Relaxed structures from a DFT study of Co on Mo's site in MoS2 (R3m)

They can include metastable forms and reference structures, such as a clean host or a free molecule. Learned potentials proposed many of the starting structures, and made any amorphous part.

A periodic cell (CoMo15S32, atomic moments summing to 2.8 μB), relaxed in r2SCAN+rVV10 with forces of up to 0.13 eV/Å left:
48
Lattice="6.3508 -3.6667 -6.1949 0 7.3333 -6.1949 6.3508 3.6667 6.1949" pbc="T T T"
S 6.353 -1.914 -7.66
S 6.352 3.664 -7.747
S 1.522 6.464 -7.657
S 11.184 6.464 -7.656
Mo 3.185 1.839 -6.2
Mo 6.352 1.828 -6.198
Mo 9.52 1.84 -6.199
Mo 4.763 4.585 -6.198
Mo 7.941 4.585 -6.198
Mo 6.352 7.329 -6.2
S 6.352 -1.914 -4.738
S 1.526 6.461 -4.732
S 11.177 6.46 -4.73
S 4.768 0.92 -4.634
S 7.937 0.92 -4.635
S 3.185 3.669 -4.634
S 6.352 3.665 -4.646
S 9.519 3.669 -4.634
S 4.773 6.412 -4.632
S 7.932 6.411 -4.633
S 4.774 -0.924 -1.571
S 7.93 -0.924 -1.571
S 3.186 1.839 -1.563
S 6.352 1.835 -1.561
S 9.519 1.839 -1.563
S 1.586 4.588 -1.569
S 4.763 4.589 -1.558
S 7.942 4.589 -1.558
S 11.118 4.588 -1.568
S 3.169 7.336 -1.567
S 6.352 7.335 -1.559
S 9.535 7.336 -1.567
Mo 3.227 0.013 -0.005
Mo 9.478 0.013 -0.005
Mo 1.623 2.778 -0.005
Mo 4.769 2.754 -0.006
Mo 7.935 2.754 -0.007
Mo 11.082 2.777 -0.004
Mo 6.352 5.503 -0.005
Mo 4.753 8.216 -0.001
Mo 7.951 8.216 -0.001
S 6.353 1.836 1.548
S 4.763 4.589 1.548
S 7.941 4.588 1.547
S 3.188 1.841 1.555
S 9.516 1.84 1.555
S 6.352 7.331 1.556
Co 6.352 3.67 6.187

A periodic cell (CoMo15S32, charge -1, net moment 4 μB), relaxed in HSE06 with forces of up to 0.13 eV/Å left:
48
Lattice="6.3508 -3.6667 -6.1949 0 7.3333 -6.1949 6.3508 3.6667 6.1949" pbc="T T T"
S 6.364 -1.855 -7.684
S 4.769 0.928 -7.742
S 7.938 0.926 -7.743
S 3.183 3.671 -7.744
S 6.342 3.665 -7.733
S 9.501 3.654 -7.742
S 4.767 6.417 -7.74
S 7.921 6.403 -7.743
S 11.111 6.41 -7.695
S 1.539 6.457 -7.66
Mo 4.769 -0.883 -6.197
Mo 3.185 1.84 -6.2
Mo 6.352 1.833 -6.199
Mo 9.519 1.831 -6.198
Mo 1.616 4.562 -6.197
Mo 4.762 4.586 -6.199
Mo 7.927 4.577 -6.198
Mo 11.073 4.556 -6.198
Mo 6.35 7.324 -6.198
Mo 9.482 7.312 -6.196
S 6.367 -1.858 -4.712
S 4.769 0.929 -4.654
S 7.938 0.925 -4.653
S 3.185 3.669 -4.653
S 6.343 3.665 -4.663
S 9.502 3.653 -4.654
S 4.766 6.416 -4.656
S 7.92 6.402 -4.652
S 11.107 6.406 -4.695
S 1.54 6.455 -4.732
S 6.364 1.833 -1.534
S 9.546 1.824 -1.527
S 3.196 1.85 -1.543
S 4.77 4.591 -1.536
S 7.945 4.587 -1.535
S 6.346 7.35 -1.528
Co 0.12 0.036 -0.002
Mo 3.223 0.031 -0.004
Mo 7.953 2.748 -0.003
Mo 1.63 2.776 -0.003
Mo 4.779 2.757 -0.002
Mo 6.357 5.506 -0.002
S 3.197 1.849 1.539
S 6.364 1.832 1.53
S 9.545 1.825 1.526
S 4.77 4.591 1.533
S 7.947 4.587 1.53
S 6.346 7.348 1.525

A periodic cell (CoMo15S32, charge -2, net moment 5 μB), relaxed in HSE06:
48
Lattice="6.3508 -3.6667 -6.1949 0 7.3333 -6.1949 6.3508 3.6667 6.1949" pbc="T T T"
S 6.364 -1.768 -7.72
S 4.779 0.953 -7.741
S 7.952 0.951 -7.74
S 3.197 3.672 -7.739
S 6.364 3.678 -7.739
S 1.623 6.417 -7.712
S 4.79 6.416 -7.737
S 7.937 6.413 -7.738
S 11.102 6.415 -7.714
Mo 4.779 -0.855 -6.195
Mo 7.958 -0.859 -6.195
Mo 3.201 1.851 -6.198
Mo 6.366 1.857 -6.199
Mo 9.532 1.85 -6.197
Mo 1.614 4.559 -6.196
Mo 4.786 4.586 -6.199
Mo 7.944 4.586 -6.198
Mo 3.224 7.313 -6.194
Mo 6.366 7.331 -6.196
Mo 9.503 7.307 -6.195
S 6.365 -1.766 -4.669
S 4.78 0.955 -4.652
S 7.952 0.953 -4.652
S 3.199 3.67 -4.655
S 6.365 3.678 -4.658
S 9.532 3.669 -4.655
S 1.626 6.414 -4.675
S 4.792 6.413 -4.654
S 7.936 6.41 -4.653
S 11.1 6.412 -4.675
S 3.173 1.833 -1.523
S 6.366 1.837 -1.531
S 9.561 1.831 -1.521
S 4.775 4.587 -1.531
S 7.957 4.587 -1.531
S 3.182 7.337 -1.543
S 6.365 7.339 -1.532
Co 0.015 0.017 0.002
Mo 4.776 2.751 0.001
Mo 7.958 2.751 0.001
Mo 6.367 5.502 0
Mo 4.767 8.222 -0.001
S 3.173 1.833 1.525
S 6.367 1.836 1.534
S 9.562 1.831 1.522
S 4.774 4.587 1.532
S 7.959 4.587 1.532
S 6.365 7.34 1.53

A periodic cell (CoMo15S32, charge +3), relaxed in HSE06:
48
Lattice="6.3508 -3.6667 -6.1949 0 7.3333 -6.1949 6.3508 3.6667 6.1949" pbc="T T T"
S 6.352 -1.91 -7.662
S 4.761 0.922 -7.732
S 7.941 0.922 -7.733
S 3.176 3.67 -7.732
S 6.351 3.666 -7.729
S 9.527 3.67 -7.734
S 4.774 6.411 -7.747
S 7.929 6.411 -7.748
Mo 4.762 -0.904 -6.198
Mo 6.352 1.832 -6.193
Mo 1.6 4.59 -6.198
Mo 4.764 4.585 -6.195
Mo 7.941 4.586 -6.197
Mo 11.105 4.59 -6.2
Mo 3.207 7.32 -6.2
Mo 9.498 7.32 -6.202
S 6.352 -1.911 -4.736
S 4.761 0.918 -4.658
S 7.944 0.918 -4.66
S 3.174 3.671 -4.659
S 6.353 3.668 -4.657
S 9.531 3.671 -4.662
S 7.931 6.414 -4.651
S 1.527 6.468 -4.732
S 11.176 6.467 -4.733
S 4.775 6.415 -4.65
S 6.352 1.839 -1.551
S 1.527 -0.868 -1.471
S 11.178 -0.867 -1.472
S 3.173 1.831 -1.545
S 9.531 1.832 -1.545
S 4.767 4.583 -1.545
S 7.937 4.583 -1.544
S 6.353 7.344 -1.544
Co 0.002 0.004 -0.006
Mo 6.353 0.012 -0.006
Mo 4.764 2.745 -0.007
Mo 7.941 2.745 -0.006
Mo 1.593 2.763 -0.004
Mo 3.188 5.497 -0.003
Mo 6.352 5.507 -0.007
Mo 9.517 5.497 -0.001
S 3.177 1.833 1.536
S 6.352 1.839 1.537
S 9.528 1.832 1.536
S 4.771 4.582 1.533
S 7.932 4.581 1.534
S 6.351 7.341 1.535

A periodic cell (CoMo15S32, charge -3), relaxed in HSE06 with forces of up to 0.14 eV/Å left:
48
Lattice="6.3508 -3.6667 -6.1949 0 7.3333 -6.1949 6.3508 3.6667 6.1949" pbc="T T T"
S 7.929 0.975 -7.762
S 4.802 6.383 -7.762
S 6.357 3.669 -7.722
S 9.537 3.706 -7.67
S 7.979 6.408 -7.664
S 11.377 6.568 -7.348
Mo 7.918 -0.862 -6.258
Mo 3.212 7.285 -6.255
Mo 3.189 1.841 -6.201
Mo 6.332 1.826 -6.205
Mo 9.491 1.835 -6.178
Mo 4.748 4.571 -6.203
Mo 6.327 7.303 -6.18
Mo 11.1 4.54 -6.067
Mo 7.919 4.571 -6.148
Mo 9.485 7.349 -6.065
S 6.311 -1.946 -4.853
S 1.456 6.439 -4.858
S 4.757 0.919 -4.65
S 7.901 0.894 -4.665
S 6.313 3.645 -4.653
S 3.176 3.658 -4.651
S 4.724 6.393 -4.659
S 9.472 3.621 -4.596
S 7.877 6.396 -4.6
S 10.952 6.321 -4.445
S 3.17 1.83 -1.565
S 12.678 1.918 -1.597
S 11.093 4.597 -1.565
S 9.528 7.307 -1.564
S 7.995 10.021 -1.597
S 6.341 1.81 -1.517
S 9.488 1.778 -1.492
S 4.737 4.587 -1.518
S 7.919 4.573 -1.509
S 6.281 7.334 -1.493
Co 0.509 0.292 -0.246
Mo 4.74 2.739 -0.009
Mo 7.913 2.734 0.023
Mo 11.025 2.802 -0.018
Mo 6.323 5.487 0.023
Mo 7.941 8.148 -0.02
S 3.125 1.803 1.48
S 6.306 1.817 1.539
S 4.728 4.556 1.543
S 7.937 4.582 1.538
S 9.509 1.865 1.574
S 6.37 7.307 1.572

A periodic cell (CoMo15S32, charge -1), relaxed in HSE06 with forces of up to 0.13 eV/Å left:
48
Lattice="6.3508 -3.6667 -6.1949 0 7.3333 -6.1949 6.3508 3.6667 6.1949" pbc="T T T"
S 7.967 1.015 -7.778
S 4.766 0.949 -7.75
S 6.356 3.701 -7.735
S 9.553 3.701 -7.69
S 7.997 6.409 -7.673
S 11.336 6.488 -7.418
Mo 4.83 -0.879 -6.225
Mo 3.185 1.841 -6.207
Mo 6.359 1.863 -6.218
Mo 4.746 4.596 -6.208
Mo 7.934 4.575 -6.159
Mo 6.352 7.328 -6.189
Mo 11.125 4.505 -6.08
Mo 9.551 7.254 -6.056
S 1.362 6.512 -4.868
S 6.411 -1.822 -4.807
S 4.785 0.936 -4.682
S 7.94 0.933 -4.682
S 3.163 3.682 -4.667
S 6.319 3.671 -4.658
S 4.712 6.425 -4.676
S 9.487 3.609 -4.601
S 7.882 6.389 -4.608
S 10.945 6.261 -4.442
S 0.051 2.005 -1.656
S 4.78 -0.914 -1.555
S 3.221 1.848 -1.583
S 9.505 7.339 -1.554
S 9.592 1.749 -1.478
S 6.401 1.821 -1.53
S 7.957 4.55 -1.523
S 4.782 4.587 -1.532
S 6.315 7.307 -1.507
Co 0.325 0.387 -0.251
Mo 3.174 0.002 -0.055
Mo 1.623 2.833 -0.081
Mo 4.788 2.745 -0.019
Mo 7.987 2.718 0.019
Mo 3.183 5.509 0.003
Mo 6.368 5.47 0.017
Mo 7.898 8.195 -0.014
S 3.167 1.835 1.481
S 6.363 1.827 1.534
S 4.768 4.556 1.537
S 7.977 4.558 1.541
S 9.608 1.825 1.565
S 6.391 7.285 1.577
S 7.904 2.781 4.633

A periodic cell (CoMo15S32, charge -1, net moment 2 μB), relaxed in HSE06 with forces of up to 0.13 eV/Å left:
48
Lattice="6.3508 -3.6667 -6.1949 0 7.3333 -6.1949 6.3508 3.6667 6.1949" pbc="T T T"
S 3.186 3.665 -7.751
S 6.354 -1.837 -7.673
S 4.769 0.937 -7.745
S 7.939 0.938 -7.745
S 6.353 3.673 -7.724
S 4.764 6.408 -7.744
S 7.944 6.408 -7.744
S 1.473 6.459 -7.606
Co 6.355 -3.521 -6.203
Mo 4.745 -0.873 -6.198
Mo 3.193 1.844 -6.199
Mo 6.354 1.834 -6.199
Mo 9.516 1.844 -6.198
Mo 4.755 4.585 -6.198
Mo 7.953 4.585 -6.198
Mo 6.355 7.315 -6.199
S 1.478 6.455 -4.782
S 11.227 6.452 -4.778
S 6.355 -1.833 -4.723
S 4.77 0.935 -4.652
S 7.939 0.935 -4.653
S 6.354 3.672 -4.67
S 4.765 6.407 -4.652
S 7.944 6.407 -4.652
S 3.187 3.664 -4.645
S 9.521 3.664 -4.645
S 3.171 7.332 -1.556
S 3.176 1.834 -1.539
S 6.354 1.825 -1.532
S 9.532 1.833 -1.539
S 4.758 4.577 -1.532
S 7.95 4.577 -1.532
S 6.354 7.299 -1.539
S 4.885 10.125 -1.409
Mo 3.224 0.007 -0.002
Mo 9.486 0.007 -0.003
Mo 4.763 2.741 -0.003
Mo 7.947 2.742 -0.004
Mo 1.614 2.794 -0.004
Mo 6.355 5.48 -0.001
Mo 4.765 8.163 -0.001
Mo 7.944 8.163 -0.001
S 3.178 1.835 1.535
S 6.355 1.824 1.525
S 9.531 1.834 1.535
S 4.756 4.575 1.529
S 7.953 4.575 1.528
S 6.354 7.297 1.539

A periodic cell (CoMo15S32, charge +1), relaxed in HSE06 with forces of up to 0.14 eV/Å left:
48
Lattice="6.3508 -3.6667 -6.1949 0 7.3333 -6.1949 6.3508 3.6667 6.1949" pbc="T T T"
S 6.354 -1.85 -7.686
S 4.766 0.93 -7.738
S 7.942 0.93 -7.738
S 3.187 3.664 -7.746
S 6.354 3.667 -7.726
S 9.521 3.664 -7.747
S 4.771 6.404 -7.748
S 7.936 6.404 -7.748
S 1.491 6.472 -7.628
S 11.217 6.473 -7.629
Co 6.355 -3.55 -6.198
Mo 4.75 -0.884 -6.197
Mo 6.355 1.832 -6.195
Mo 4.762 4.584 -6.196
Mo 7.947 4.584 -6.196
Mo 3.22 7.324 -6.197
Mo 6.355 7.323 -6.198
Mo 9.489 7.324 -6.198
S 1.491 6.472 -4.766
S 11.218 6.472 -4.766
S 6.354 -1.851 -4.708
S 4.765 0.927 -4.654
S 7.944 0.927 -4.654
S 6.355 3.667 -4.662
S 3.184 3.665 -4.648
S 9.525 3.665 -4.649
S 4.772 6.406 -4.645
S 7.937 6.405 -4.646
S 3.175 1.833 -1.537
S 6.354 1.826 -1.54
S 9.532 1.833 -1.537
S 4.764 4.575 -1.541
S 7.943 4.576 -1.541
S 6.354 7.32 -1.539
Mo 4.77 2.743 -0.004
Mo 7.939 2.743 -0.004
Mo 1.609 2.782 -0.002
Mo 3.182 5.499 -0.003
Mo 6.355 5.487 -0.005
Mo 9.527 5.499 -0.003
Mo 4.752 8.202 -0.005
Mo 7.958 8.201 -0.004
S 3.179 1.834 1.534
S 6.354 1.826 1.533
S 9.529 1.833 1.534
S 4.766 4.575 1.533
S 7.942 4.575 1.533
S 6.354 7.317 1.531

A periodic cell (CoMo15S32, charge -2, net moment 1 μB), relaxed in HSE06 with forces of up to 0.11 eV/Å left:
48
Lattice="6.3508 -3.6667 -6.1949 0 7.3333 -6.1949 6.3508 3.6667 6.1949" pbc="T T T"
S 4.764 0.951 -7.761
S 7.958 0.999 -7.774
S 4.802 6.407 -7.758
S 6.367 3.69 -7.732
S 9.554 3.709 -7.684
S 7.993 6.411 -7.676
S 11.366 6.538 -7.385
Mo 4.765 -0.856 -6.224
Mo 3.193 1.845 -6.208
Mo 9.521 1.844 -6.19
Mo 6.355 1.85 -6.215
Mo 4.759 4.588 -6.209
Mo 7.935 4.579 -6.157
Mo 6.35 7.323 -6.187
Mo 11.12 4.529 -6.077
Mo 9.518 7.299 -6.064
S 1.424 6.48 -4.865
S 6.368 -1.872 -4.829
S 4.781 0.938 -4.669
S 7.93 0.917 -4.679
S 3.181 3.674 -4.661
S 6.326 3.662 -4.658
S 4.729 6.414 -4.671
S 9.489 3.62 -4.603
S 7.885 6.394 -4.603
S 10.96 6.298 -4.447
S 3.209 1.844 -1.578
S 0.026 1.966 -1.632
S 9.529 7.327 -1.563
S 6.38 1.821 -1.528
S 9.553 1.773 -1.485
S 4.769 4.593 -1.529
S 7.945 4.567 -1.521
S 6.308 7.329 -1.503
Co 0.438 0.336 -0.258
Mo 3.205 -0.016 -0.062
Mo 1.61 2.82 -0.077
Mo 4.775 2.748 -0.017
Mo 7.957 2.733 0.018
Mo 6.354 5.485 0.016
Mo 7.936 8.177 -0.021
S 3.158 1.825 1.478
S 6.344 1.828 1.535
S 4.757 4.564 1.537
S 7.964 4.576 1.537
S 9.574 1.855 1.562
S 6.391 7.304 1.569
S 7.967 2.736 4.609

A periodic cell (CoMo15S32, charge -2, net moment 3 μB), relaxed in HSE06 with forces of up to 0.22 eV/Å left:
48
Lattice="6.3508 -3.6667 -6.1949 0 7.3333 -6.1949 6.3508 3.6667 6.1949" pbc="T T T"
S 4.768 0.946 -7.757
S 3.174 3.676 -7.743
S 6.359 3.673 -7.735
S 9.531 3.688 -7.698
S 7.953 6.404 -7.701
S 11.168 6.462 -7.52
Mo 4.771 -0.851 -6.217
Mo 6.356 1.84 -6.207
Mo 9.517 1.841 -6.189
Mo 3.196 1.853 -6.203
Mo 4.77 4.589 -6.207
Mo 7.921 4.572 -6.169
Mo 6.356 7.325 -6.191
Mo 11.09 4.551 -6.107
Mo 9.481 7.276 -6.1
S 6.362 -1.9 -4.806
S 1.529 6.496 -4.796
S 4.779 0.937 -4.657
S 7.934 0.912 -4.663
S 3.179 3.688 -4.664
S 6.328 3.656 -4.657
S 4.76 6.418 -4.665
S 9.482 3.624 -4.617
S 7.87 6.39 -4.613
S 10.925 6.306 -4.491
S 1.658 -0.916 -1.6
S 4.816 -0.922 -1.566
S 0.04 1.911 -1.596
S 3.227 1.86 -1.561
S 1.605 4.636 -1.568
S 6.389 1.837 -1.527
S 9.556 1.781 -1.489
S 4.781 4.61 -1.524
S 7.95 4.585 -1.52
S 6.318 7.361 -1.503
Co 0.373 0.194 -0.191
Mo 3.258 0.011 -0.051
Mo 7.966 2.747 0.015
Mo 1.639 2.807 -0.049
Mo 4.792 2.763 -0.01
Mo 6.366 5.514 0.015
Mo 7.944 8.23 -0.013
S 3.197 1.841 1.497
S 6.363 1.839 1.536
S 9.573 1.837 1.547
S 4.772 4.588 1.536
S 7.965 4.592 1.536
S 6.381 7.346 1.559

A periodic cell (CoMo15S32, net moment 1 μB), relaxed in HSE06 with forces of up to 0.17 eV/Å left:
48
Lattice="6.3508 -3.6667 -6.1949 0 7.3333 -6.1949 6.3508 3.6667 6.1949" pbc="T T T"
S 6.333 -1.803 -7.693
S 7.939 0.939 -7.735
S 4.762 0.95 -7.744
S 6.358 3.68 -7.722
S 4.756 6.402 -7.74
S 7.954 6.411 -7.742
Co 6.453 -3.455 -6.199
Mo 4.735 -0.857 -6.2
Mo 7.924 -0.884 -6.199
Mo 3.179 1.838 -6.198
Mo 6.351 1.844 -6.196
Mo 9.527 1.843 -6.198
Mo 4.752 4.583 -6.196
Mo 7.964 4.591 -6.197
Mo 3.182 7.296 -6.197
Mo 6.349 7.317 -6.198
S 1.472 6.439 -4.77
S 11.311 6.502 -4.807
S 6.334 -1.802 -4.706
S 4.762 0.945 -4.651
S 7.941 0.935 -4.66
S 6.359 3.679 -4.667
S 9.546 3.675 -4.651
S 4.756 6.402 -4.653
S 7.955 6.411 -4.652
S 3.175 3.66 -4.645
S 6.352 7.273 -1.552
S 9.529 7.326 -1.555
S 3.15 1.809 -1.536
S 6.339 1.82 -1.535
S 9.528 1.837 -1.538
S 4.749 4.56 -1.536
S 7.942 4.565 -1.535
S 3.192 7.341 -1.55
S 7.824 10.105 -1.43
S 4.957 10.169 -1.39
Mo 9.506 0.008 -0.002
Mo 4.744 2.728 -0.004
Mo 7.933 2.733 -0.003
Mo 6.346 5.462 -0.002
Mo 7.917 8.149 -0.004
Mo 4.81 8.175 -0.003
S 3.152 1.81 1.531
S 6.339 1.819 1.528
S 9.527 1.839 1.534
S 4.748 4.557 1.532
S 7.944 4.562 1.532
S 6.353 7.272 1.548

A periodic cell (CoMo15S32, charge +2, net moment 1 μB), relaxed in DD-RSH-CAM with forces of up to 0.12 eV/Å left:
48
Lattice="6.3508 -3.6667 -6.1949 0 7.3333 -6.1949 6.3508 3.6667 6.1949" pbc="T T T"
S 9.508 3.65 -7.754
S 3.195 3.65 -7.753
S 4.784 6.408 -7.752
S 7.918 6.407 -7.754
S 6.351 -1.736 -7.718
S 4.758 0.953 -7.739
S 7.946 0.952 -7.739
S 6.351 3.676 -7.724
S 1.574 6.406 -7.663
S 11.129 6.406 -7.663
Co 6.352 -3.519 -6.199
Mo 4.753 -0.852 -6.197
Mo 7.955 -0.853 -6.198
Mo 6.353 1.846 -6.194
Mo 4.758 4.592 -6.198
Mo 7.947 4.592 -6.199
Mo 3.248 7.313 -6.2
Mo 9.454 7.31 -6.201
S 6.352 -1.736 -4.681
S 7.95 0.95 -4.653
S 4.756 0.951 -4.652
S 6.353 3.68 -4.667
S 1.573 6.407 -4.735
S 11.129 6.406 -4.736
S 3.191 3.654 -4.645
S 9.513 3.654 -4.646
S 4.784 6.408 -4.645
S 7.92 6.407 -4.644
S 3.173 1.823 -1.537
S 6.352 1.833 -1.544
S 9.532 1.823 -1.537
S 4.763 4.567 -1.541
S 7.941 4.567 -1.541
S 6.352 7.301 -1.542
Mo 6.353 -0.001 -0.004
Mo 4.763 2.74 -0.004
Mo 7.943 2.74 -0.004
Mo 3.181 5.502 -0.003
Mo 6.353 5.474 -0.004
Mo 9.524 5.502 -0.002
Mo 4.731 8.167 -0.009
Mo 7.973 8.169 -0.007
S 3.177 1.825 1.532
S 6.353 1.833 1.536
S 9.529 1.823 1.531
S 4.765 4.566 1.535
S 7.94 4.565 1.535
S 6.352 7.303 1.529

A periodic cell (CoMo15S32, charge +2, net moment 1 μB), relaxed in DD-RSH-CAM with forces of up to 0.32 eV/Å left:
48
Lattice="6.3508 -3.6667 -6.1949 0 7.3333 -6.1949 6.3508 3.6667 6.1949" pbc="T T T"
S 6.353 -1.702 -7.753
S 4.753 0.965 -7.732
S 7.95 0.965 -7.732
S 3.186 3.659 -7.742
S 6.351 3.678 -7.742
S 9.516 3.658 -7.742
S 1.609 6.399 -7.71
S 4.787 6.404 -7.749
S 7.917 6.404 -7.748
S 11.094 6.398 -7.714
Co 6.352 -3.607 -6.199
Mo 4.784 -0.852 -6.198
Mo 7.922 -0.851 -6.199
Mo 6.352 1.863 -6.196
Mo 4.772 4.586 -6.198
Mo 7.932 4.585 -6.199
Mo 3.217 7.283 -6.199
Mo 9.492 7.282 -6.199
S 4.752 0.963 -4.661
S 7.953 0.964 -4.661
S 3.183 3.662 -4.655
S 6.352 3.68 -4.652
S 9.521 3.662 -4.656
S 1.608 6.397 -4.687
S 11.093 6.393 -4.683
S 6.354 -1.703 -4.646
S 4.789 6.403 -4.647
S 7.916 6.402 -4.648
S 3.15 1.821 -1.528
S 6.352 1.834 -1.549
S 9.555 1.821 -1.527
S 4.766 4.561 -1.545
S 7.938 4.561 -1.544
S 6.352 7.299 -1.544
Mo 6.352 0.011 -0.004
Mo 4.764 2.735 -0.004
Mo 7.942 2.735 -0.004
Mo 3.192 5.501 -0.003
Mo 6.352 5.474 -0.005
Mo 9.513 5.501 -0.002
Mo 4.754 8.206 -0.009
Mo 7.95 8.204 -0.007
S 3.153 1.823 1.522
S 6.353 1.833 1.54
S 9.553 1.822 1.522
S 4.768 4.562 1.539
S 7.936 4.561 1.539
S 6.351 7.304 1.529

A periodic cell (CoMo15S32, charge -2, net moment 5 μB), relaxed in DD-RSH-CAM with forces of up to 0.11 eV/Å left:
48
Lattice="6.3508 -3.6667 -6.1949 0 7.3333 -6.1949 6.3508 3.6667 6.1949" pbc="T T T"
S 6.373 -1.725 -7.735
S 4.774 0.96 -7.742
S 7.95 0.97 -7.743
S 3.199 3.665 -7.739
S 6.364 3.679 -7.74
S 9.53 3.669 -7.739
S 1.662 6.401 -7.729
S 4.805 6.407 -7.742
S 7.936 6.414 -7.736
S 11.079 6.399 -7.727
Mo 4.773 -0.842 -6.195
Mo 7.947 -0.828 -6.195
Mo 3.199 1.851 -6.197
Mo 6.364 1.863 -6.199
Mo 9.53 1.853 -6.197
Mo 1.618 4.544 -6.196
Mo 4.79 4.585 -6.198
Mo 7.942 4.585 -6.199
Mo 3.247 7.287 -6.194
Mo 9.503 7.303 -6.195
S 6.374 -1.723 -4.654
S 4.774 0.962 -4.65
S 3.201 3.663 -4.655
S 6.365 3.679 -4.658
S 9.529 3.668 -4.655
S 1.666 6.397 -4.658
S 7.935 6.411 -4.655
S 11.078 6.396 -4.663
S 7.951 0.973 -4.649
S 4.808 6.404 -4.648
S 3.16 1.826 -1.514
S 6.36 1.837 -1.532
S 9.559 1.832 -1.519
S 4.77 4.583 -1.531
S 7.953 4.583 -1.531
S 6.366 7.334 -1.53
Co 0.018 0.02 0.001
Mo 6.366 -0.001 -0.001
Mo 4.772 2.749 0.002
Mo 7.954 2.748 0.001
Mo 6.362 5.497 0.001
Mo 4.763 8.216 -0.002
S 3.16 1.826 1.516
S 6.362 1.837 1.535
S 9.56 1.831 1.519
S 4.769 4.584 1.533
S 7.954 4.582 1.533
S 6.367 7.335 1.527

A periodic cell (CoMo15S32, charge +3), relaxed in DD-RSH-CAM with forces of up to 0.16 eV/Å left:
48
Lattice="6.3508 -3.6667 -6.1949 0 7.3333 -6.1949 6.3508 3.6667 6.1949" pbc="T T T"
S 6.352 -1.9 -7.671
S 4.76 0.926 -7.731
S 7.942 0.926 -7.732
S 3.177 3.668 -7.73
S 6.351 3.667 -7.73
S 9.526 3.668 -7.732
S 4.778 6.409 -7.749
S 7.925 6.409 -7.75
Mo 4.762 -0.899 -6.198
Mo 7.943 -0.899 -6.198
Mo 6.352 1.834 -6.193
Mo 1.605 4.591 -6.198
Mo 4.764 4.585 -6.196
Mo 7.94 4.584 -6.197
Mo 11.1 4.591 -6.201
Mo 3.214 7.313 -6.201
Mo 9.492 7.313 -6.203
S 6.352 -1.903 -4.729
S 4.76 0.922 -4.659
S 7.945 0.922 -4.66
S 3.175 3.67 -4.66
S 6.353 3.67 -4.657
S 9.529 3.67 -4.663
S 1.533 6.467 -4.726
S 11.17 6.465 -4.727
S 4.779 6.414 -4.648
S 7.927 6.413 -4.649
S 6.352 1.839 -1.551
S 1.533 -0.87 -1.478
S 11.172 -0.868 -1.48
S 3.17 1.829 -1.544
S 9.533 1.831 -1.544
S 4.768 4.58 -1.545
S 7.936 4.581 -1.544
S 6.353 7.346 -1.542
Co 0.002 0.007 -0.008
Mo 6.353 0.016 -0.005
Mo 4.762 2.741 -0.006
Mo 7.944 2.741 -0.005
Mo 3.191 5.496 -0.003
Mo 6.352 5.508 -0.007
Mo 9.514 5.496 -0.001
S 3.174 1.831 1.535
S 6.352 1.838 1.539
S 9.531 1.83 1.535
S 4.772 4.58 1.534
S 7.931 4.58 1.535
S 6.351 7.343 1.534

A periodic cell (CoMo15S32, charge +3), relaxed in DD-RSH-CAM with forces of up to 0.17 eV/Å left:
48
Lattice="6.3508 -3.6667 -6.1949 0 7.3333 -6.1949 6.3508 3.6667 6.1949" pbc="T T T"
S 4.793 6.403 -7.755
S 7.909 6.403 -7.756
S 6.351 -1.767 -7.689
S 4.754 0.954 -7.745
S 7.949 0.954 -7.746
S 3.183 3.652 -7.742
S 6.351 3.664 -7.728
S 1.616 6.42 -7.7
S 11.089 6.421 -7.7
Mo 4.74 -0.83 -6.197
Mo 7.965 -0.831 -6.198
Mo 6.352 1.832 -6.193
Mo 4.765 4.585 -6.198
Mo 7.94 4.586 -6.199
Mo 3.245 7.295 -6.201
Mo 9.46 7.295 -6.203
S 6.352 -1.767 -4.707
S 3.182 3.656 -4.652
S 6.353 3.668 -4.662
S 9.523 3.656 -4.653
S 1.615 6.423 -4.7
S 11.088 6.423 -4.7
S 4.754 0.951 -4.644
S 7.951 0.951 -4.644
S 4.793 6.404 -4.645
S 7.912 6.404 -4.646
S 6.352 1.839 -1.557
S 3.165 1.835 -1.538
S 9.539 1.835 -1.537
S 4.769 4.567 -1.541
S 7.935 4.567 -1.54
S 3.17 7.319 -1.548
S 6.352 7.316 -1.537
Co 0.002 0.01 -0.006
Mo 6.353 0.017 -0.006
Mo 4.772 2.734 -0.005
Mo 7.933 2.734 -0.005
Mo 3.186 5.495 -0.002
Mo 6.353 5.494 -0.006
Mo 9.519 5.495 -0.001
Mo 4.745 8.208 -0.006
Mo 7.96 8.209 -0.004
S 3.17 1.835 1.53
S 6.353 1.838 1.547
S 9.535 1.834 1.53
S 4.773 4.567 1.532
S 7.932 4.567 1.533
S 6.351 7.314 1.529

A periodic cell (CoMo15S32, charge -3), relaxed in DD-RSH-CAM with forces of up to 0.17 eV/Å left:
48
Lattice="6.3508 -3.6667 -6.1949 0 7.3333 -6.1949 6.3508 3.6667 6.1949" pbc="T T T"
S 7.933 0.966 -7.756
S 4.797 6.394 -7.754
S 6.356 3.669 -7.721
S 9.532 3.7 -7.677
S 7.972 6.409 -7.671
S 11.324 6.539 -7.388
Mo 3.193 1.842 -6.2
Mo 6.336 1.826 -6.203
Mo 9.491 1.838 -6.179
Mo 4.752 4.574 -6.202
Mo 7.921 4.572 -6.151
Mo 3.21 7.298 -6.248
Mo 6.332 7.302 -6.18
Mo 11.087 4.537 -6.071
Mo 9.477 7.342 -6.071
S 6.311 -1.927 -4.823
S 1.473 6.43 -4.828
S 4.76 0.918 -4.652
S 7.907 0.894 -4.665
S 6.316 3.646 -4.654
S 3.178 3.659 -4.652
S 4.728 6.4 -4.66
S 9.469 3.62 -4.596
S 7.877 6.396 -4.6
S 10.948 6.319 -4.455
S 3.174 1.833 -1.559
S 12.678 1.918 -1.607
S 11.098 4.598 -1.562
S 9.533 7.31 -1.56
S 7.996 10.02 -1.605
S 6.345 1.814 -1.516
S 9.493 1.78 -1.492
S 4.742 4.59 -1.516
S 7.924 4.577 -1.509
S 6.284 7.339 -1.491
Co 0.434 0.248 -0.242
Mo 1.579 2.796 -0.055
Mo 4.743 2.739 -0.008
Mo 7.922 2.737 0.021
Mo 11.035 2.801 -0.018
Mo 6.329 5.492 0.022
Mo 7.948 8.155 -0.019
S 3.135 1.809 1.487
S 6.315 1.82 1.537
S 4.734 4.561 1.541
S 7.94 4.584 1.537
S 9.516 1.863 1.568
S 6.371 7.314 1.565
